Calculated properties

| crystal | symmetry | case | functional | remark | result | expt. |
|---|---|---|---|---|---|---|
| tetragonal GeN<sub>2</sub>Sr | No. 129 | - | DFT (PBE) | without LO-TO splitting | top zone-centre optical mode 712 cm^-1 | - |
| hexagonal O<sub>2</sub>Si | No. 180 | biaxially strained by +2% in the (11-20) plane | PET-MAD-S 1.6 (machine-learned potential) | - | volume per atom 13.9 Å^3/atom | unstrained O2Si (P6222): volume = 13.23 Å³/atom (diffraction) |
| Zn2Al3 | C2/m | - | DFT (PBEsol) | - | DOS within ~0.2 eV of E<sub>F</sub> 0.355 states/eV per atom | - |
| trigonal Ge<sub>2</sub>O<sub>5</sub>Y<sub>2</sub> | No. 164 | - | TASK | - | calculated direct band gap 1.489 eV | - |